Benchmark for pyrochlore Y2Mn2O7

Volume. Calculations give 11.02 Å³/atom with r2SCAN meta-GGA, 11.07 Å³/atom with r2SCAN+U, 10.99 Å³/atom with r2SCAN+U+rVV10, 11.55 Å³/atom with SevenNet-l3i5 (machine-learned potential), 11.44 Å³/atom with PBE+U, 10.92 Å³/atom with HSE06 hybrid DFT, 10.94 Å³/atom with r2SCAN+rVV10, 11.54 Å³/atom with SevenNet-0 (machine-learned potential), 10.88 Å³/atom with DFT (PBEsol) and 11.26 Å³/atom with PET-OMat-S+D3(BJ) (machine-learned potential). Experiment gives 11.06 Å³/atom (298 K, diffraction) and 11.03 Å³/atom (diffraction).

Lattice constant a. Calculations give 9.855 Å with DFT (PBEsol) and 10.02 Å with PBE+U. In the lab it is 9.902 Å (pyrochlore, 300 K, powder diffraction) and 9.912 Å.

Highest zone-center phonon (calculated without LO-TO splitting). Calculations give 667 cm⁻¹ with PBEsol+U, 712 cm⁻¹ with r2SCAN meta-GGA and 701 cm⁻¹ with r2SCAN+U. Experiment gives 591 cm⁻¹ (powder, Raman).